{"formula": "orthorhombic AlCuNb2", "sg": "Pmmm", "case": "biaxial ε_∥ = +1%, (001) plane", "xc": "r2SCAN", "cell parameter a [Å]": 2.863, "length of lattice vector b [Å]": 4.050, "unit cell dimension c [Å]": 5.492, "mass per unit volume [g/cm^3]": 7.206, "mean nearest-neighbour distance [Å]": 2.728, "shortest Cu–neighbor distance in the first coordination shell [Å]": 2.746}
{"formula": "3R-niobium disulphide", "sg": "R3m", "xc": "PBE", "electronic density of states near the Fermi level (within about 0.2 eV) [states/eV per atom]": 0.850, "Fermi velocity averaged over the Fermi surface [10⁵ m/s]": 2.534}
{"formula": "orthorhombic CoHfSi4", "sg": "Amm2", "xc": "PW91", "electronic density of states near the Fermi level (within about 0.2 eV) [states/eV per atom]": 0.512}
{"formula": "VSnS3Se", "sg": "P3m1", "case": "+2.4% shear strain between [11-20] and [1-100]", "xc": "r2SCAN", "net magnetization [μB/atom]": 0.17}
{"formula": "MoS2 (molybdenum(IV) sulfide)", "case": "atomically thin sheet", "xc": "RPBE", "calculated minimum vertical band gap [eV]": 1.617}
{"formula": "orthorhombic GeSiO4", "sg": "Cmmm", "case": "+1.12% shear deformation between [001] and [100]", "xc": "r2SCAN", "E_strained − E_unstrained [meV per atom]": 0.772, "τ [GPa]": 2.593}
{"formula": "monoclinic cupric fluoride", "case": "-3% uniaxial deformation along [001]", "xc": "PBE", "remark": "not the ground state", "cell parameter a [Å]": 3.383, "length of lattice vector b [Å]": 4.678, "unit cell dimension c [Å]": 5.247, "mass per unit volume [g/cm^3]": 4.668, "mean nearest-neighbour distance [Å]": 1.941, "shortest F–neighbor distance in the first coordination shell [Å]": 1.941, "expt.": "CuF2 (P21/c): a = 3.302, b = 4.56, c = 5.352 Å (295 K, powder X-ray diffraction, on the paper's own axes); unstrained CuF2 (P21/c): density 4.85 g/cm³"}
{"formula": "orthorhombic PtZnO3", "sg": "Cmcm", "case": "at a pressure of 2 GPa", "xc": "PBE", "remark": "doubtful", "directionally averaged hole effective mass (harmonic mean) [m_0]": 1.470}
{"formula": "monoclinic CrCoGe2", "sg": "P21", "case": "uniaxial strain ∥ [001]: -3%, transverse dimensions constant", "xc": "PET-OMat-S (machine-learned potential)", "E_strained − E_unstrained [meV per atom]": 9.262, "longitudinal stress in uniaxial tension (+) or compression (−) [GPa]": -7.936}
{"formula": "monoclinic NbLiP3O10H", "sg": "C2", "case": "with the lattice vectors of LiVP3O10H", "xc": "PBEsol", "mean nearest-neighbour distance [Å]": 1.527, "mean distance between the niobium site and the 6 closest atoms [Å]": 2.059}
{"formula": "monoclinic Hf6CN3", "sg": "Pm", "xc": "r2SCAN", "calculated band gap E_g [eV]": 0.00}
{"formula": "orthorhombic Ni2CoMn", "sg": "Pmmm", "case": "+0.75% uniaxial deformation along [010]", "xc": "BLYP", "net magnetization [μB/atom]": 1.53}
{"formula": "fluorite-type CoSi2", "sg": "Fm-3m", "case": "-1.5% biaxial strain in the (001) plane", "xc": "PBEsol", "lowest Γ-point phonon frequency excluding acoustic modes (imaginary reported as negative) [cm⁻¹]": 328.5}
{"formula": "cubic MgF2 (magnesium fluoride)", "sg": "Pa-3", "case": "at a pressure of 5 GPa", "xc": "PBE", "calculated minimum vertical band gap [eV]": 7.361, "expt.": "MgF2 (P42/mnm) at ambient pressure: optical gap 11.8 eV (single crystal, approximate one-photon absorption edge)"}
{"formula": "SnSSe", "case": "atomically thin sheet, uniaxially strained by -1.2% along a shortest lattice vector", "xc": "HSE06@PBE", "calculated band gap E_g [eV]": 1.59}
{"formula": "rhombohedral AlScN2", "sg": "R-3m", "case": "biaxial ε_∥ = +1%, (10-10) plane", "xc": "rev-vdW-DF2", "directionally averaged hole effective mass (harmonic mean) [m_0]": 0.481, "E_strained − E_unstrained [meV per atom]": 2.929, "mean in-plane stress (negative in compression) [GPa]": 4.689}
{"formula": "CoAu2In3", "sg": "P3m1", "xc": "PBE", "spin polarization near the Fermi level [%]": -33.98, "largest local spin magnetic moment μ_spin [Bohr magnetons]": 1.497}
{"formula": "trigonal PbCd3S3Se", "sg": "P3m1", "xc": "PBE", "E_form [eV atom⁻¹]": -0.55}
{"formula": "trigonal Ge3C2S2", "sg": "P3", "case": "biaxial ε_∥ = +2%, (0001) plane", "xc": "r2SCAN", "strain perpendicular to the (0001) plane [%]": -0.123}
{"formula": "MnNiP", "sg": "P-62m", "xc": "PBE", "net magnetization [μB/atom]": 0.79}
{"formula": "NaCl-type silver monofluoride", "xc": "PET-MAD-S 1.6 (machine-learned potential)", "cell volume per atom [Å3/atom]": 14.9, "expt.": "volume 14.89 Å³/atom (diffraction)"}
{"formula": "tetragonal SnZnO2", "sg": "P4mm", "xc": "PBEsol+D3(BJ)", "directionally averaged hole effective mass (harmonic mean) [m_0]": 0.902}
{"formula": "Ga4TeSe2S", "sg": "P3m1", "case": "-1.5% biaxial strain in the (0001) plane", "xc": "PET-MAD-S 1.6+D3(BJ) (machine-learned potential)", "cell volume per atom [Å3/atom]": 24.4}
{"formula": "orthorhombic PbCuAg2", "sg": "Pmn21", "xc": "PET-OMAD-S (machine-learned potential)", "lowest Γ-point phonon frequency excluding acoustic modes (imaginary reported as negative) [cm⁻¹]": 43.00}
{"formula": "Sn2GeSiO8", "sg": "Pm", "case": "-1.5% biaxial strain in the (001) plane", "xc": "PBEsol", "longest Si bond length in the first coordination shell [Å]": 1.883, "strain perpendicular to the (001) plane [%]": 1.723}
{"formula": "ScLuO3", "sg": "P3m1", "xc": "r2SCAN", "electron effective mass [m_0]": 0.99}
{"formula": "monoclinic VTi2HfO8", "sg": "P2", "xc": "r2SCAN", "calculated band gap E_g [eV]": 0.26}
{"formula": "monoclinic Al2YN3", "sg": "P21/m", "xc": "HSE06", "calculated band gap E_g [eV]": 2.63}
{"formula": "MnClI", "case": "sheet", "xc": "PBE", "remark": "not the ground state; doubtful", "ionization energy [eV]": 5.30}
{"formula": "perovskite AlTi3C", "xc": "rSCAN", "electronic density of states near the Fermi level (within about 0.2 eV) [states/eV per atom]": 0.569}
{"formula": "monoclinic Al5InP6", "sg": "Cm", "case": "-3% uniaxial deformation along [010]", "xc": "PBE", "directionally averaged hole effective mass (harmonic mean) [m_0]": 0.406}
{"formula": "H2HfWO6", "sg": "R-3", "xc": "PBE", "directionally averaged hole effective mass (harmonic mean) [m_0]": 0.766}